Simulation summary

trigonal BaCoTeO6 (No. 149)
functional: r²SCANh
formation energy: -1.68 eV atom⁻¹

tetragonal LuOI (100) (No. 129), atoms: as cut
functional: r²SCAN+rVV10
semi-local DFT ionization potential (IP): 5.03 eV
EA (semi-local DFT): 1.39 eV

Mg4Se3S (R3m), Bi on Mg's site
functional: the study of a defect in HSE06 (with r²SCAN+rVV10's lattice and size correction)
EC − ED (HSE06): 1.35 eV
defect acceptor ionization energy EA − EV calculated with HSE06: 3.02 eV
deepest defect level from the nearest band edge (HSE06): 1.35 eV

cubic Gd3In5O12 (No. 230)
functional: HSE06
calculated min. direct gap: 3.40 eV

monoclinic Ni3RhGe4 (001) (No. 6), no spin
functional: r²SCAN
E_surf: 1.63 J m⁻²

rhombohedral TlBiO3 (No. 161)
functional: rev-vdW-DF2
formation energy: -1.02 eV atom⁻¹

tetragonal Ba3Y2O6 (No. 139)
functional: a calculation of effective masses (r²SCAN on HSE06's structure, without spin-orbit coupling)
energy of the next band above the CBM at the same k-point, relative to the CBM: 1.98 eV
smallest energy separation to the next band among states near the valence band maximum: 0.04 eV
hole effective mass in the lightest direction: 1.13 mₑ
abs(Ev↑ − Ev↓): 0.00 eV
energy separation between the highest and second-highest valence bands at the VBM k-point: 0.11 eV

orthorhombic Sc2S3 (No. 70)
functional: r²SCAN
calculated density: 2.89 g/cm3
energy above the convex hull of competing phases: -126 meV/atom
cohesive energy: 5.58 eV atom⁻¹
measured: density = 2.897 g/cm³ (directly measured density), cohesive energy = 5.71 eV per atom (heats of formation)

rhombohedral Ta3MoS8 (No. 160)
functional: r²SCAN+rVV10
cell volume per atom: 19.1 Å3/atom

FeB-type TiSi (No. 62)
functional: r²SCAN+rVV10
formation energy: -0.82 eV atom⁻¹
measured: formation enthalpy = -145 kJ/mol (direct reaction calorimetry)

monoclinic Ag8In7HfTe8Se8 (021) (No. 5)
functional: r²SCAN+rVV10
E_surf: 0.37 J m⁻²

rhombohedral BiGeTe3 (No. 148)
functional: rev-vdW-DF2
calculated density: 6.56 g/cm3
energy above the convex hull of competing phases: 10 meV/atom

orthorhombic NaCo2Si3 (100) (No. 63)
functional: r²SCAN
remark: on the CoSi side of (100), N next to Si, H to Co
r2SCAN NH3(g) dissociative chemisorption barrier: 0.12 eV
dissociation barrier of adsorbed NH3 (r2SCAN): 1.04 eV
ETS for NH3 dissociation in r2SCAN: 0.117 eV
final-state energy for NH3 dissociation onto adjacent sites (r2SCAN): -0.97 eV

monoclinic Ag2SiS3 (No. 14)
functional: r²SCAN+D4
cell volume per atom: 21.0 Å3/atom

NbMo (Pm-3m), (110) surface, slab: large
functional: r²SCAN
r²SCAN ΔE_ads(C): 0.76 eV
r²SCAN ΔE_ads(O): -2.19 eV
r²SCAN adsorption energy difference ΔE_C* − ΔE_O*: 2.95 eV

BaAgScTe3 (Cmcm)
functional: r²SCAN
formation energy: -1.35 eV atom⁻¹

orthorhombic TaGa (No. 63)
functional: r²SCAN
calculated density: 12.87 g/cm3
energy above the convex hull of competing phases: 53 meV/atom
cohesive energy: 5.63 eV atom⁻¹
DOS(EF): 0.21 per eV per atom

tetrarooseveltite (BiAsO4)
functional: G₀W₀@r²SCAN (with r²SCAN's spin-orbit coupling added)
calculated minimum direct band gap (G0W0+SOC): 4.50 eV
calculated energy difference between the lowest direct and fundamental quasiparticle gaps (G₀W₀ including spin–orbit coupling): 0.11 eV

tetragonal Ta5GaSn2 (No. 140)
functional: r²SCAN
calculated density: 13.90 g/cm3
energy above the convex hull of competing phases: 21 meV/atom
cohesive energy: 6.28 eV atom⁻¹
DOS(EF): 0.56 per eV per atom

rhombohedral Ba6SrZr(BO3)6 (10-11) (No. 148)
functional: band alignment in G0W0 (on r²SCAN's bands)
remark: from the mean of two faces 2.0 eV apart
quasiparticle ionisation energy (IE) from G_0W_0: 6.83 eV
depth of the G0W0 quasiparticle conduction band edge below the vacuum level: -0.23 eV

monoclinic BaGa2As2 (No. 14)
functional: r²SCAN
calculated density: 5.44 g/cm3
energy above the convex hull of competing phases: -29 meV/atom
cohesive energy: 3.49 eV atom⁻¹
measured: BaGa2As2 (phase not stated): density = 5.53 g/cm³ (200 K, calculated from X-ray cell)

beta-MoSi2 (P6222), (11-21) surface
functional: r²SCAN
E_surf: 2.08 J m⁻²

rhombohedral Sc6WO12 (0001) (No. 148)
functional: HSE06, as a correction to r²SCAN
ionization energy I from DFT-HSE06: 7.75 eV
HSE06 electron affinity: 3.07 eV

tetragonal Mn2Pd3 (No. 139)
functional: r²SCAN
total magnetic moment per atom: 0.00 μB per atom